Simulation summary

Q: What does PBE give for orthorhombic PtSi (space group Pnma) (+3% biaxial strain in the (001) plane)?
A: The length of lattice vector a is 5.827 angstrom, the b is 3.744 angstrom, the c lattice constant is 5.821 angstrom, the mass density is 11.67 g/cm^3, the mean nearest-neighbor separation is 2.441 angstrom and the minimum distance from Si to its nearest neighbors is 2.441 angstrom.
In the lab, PtSi (oP8, Pnma) shows a = 5.93 Å (on the paper's own axes). In the lab, unstrained PtSi (MnP type, Pnma) shows a density of 12.394 g/cm³ (X-ray density).

Q: What does PBEsol give for VLiCs$_{2}$O$_{4}$ (space group Cmc2$_{1}$)?
A: The length of lattice vector a is 5.999 angstrom, the b is 12.12 angstrom, the c lattice constant is 8.135 angstrom, the mass density is 4.353 g/cm^3, the mean nearest-neighbor separation is 2.073 angstrom and the minimum distance from Li to its nearest neighbors is 1.904 angstrom.
In the lab, it shows a = 6.105, b = 12.226, c = 8.155 Å (on the paper's own axes).